First-principles data

compound, symmetry, case, functional, V/N [Å³/atom], observed
orthorhombic PtPdW, "Cmcm, no. 63", +3.6% isotropic strain within the (100) plane, HSEsol, 15, -
rhombohedral Bi2SrS4, "R-3m, no. 166", -, r2SCAN+rVV10, 27, -
rhombohedral lanthanum dibromide (LaBr2), "R3m, no. 160", +1.2% isotropic strain within the (0001) plane, rVV10, 34, unstrained LaBr2 (P63/mmc): volume = 33.71 Å³/atom (diffraction)
rhombohedral Al3GaInP5, "R3m, no. 160", -, DFT (PBEsol), 21, -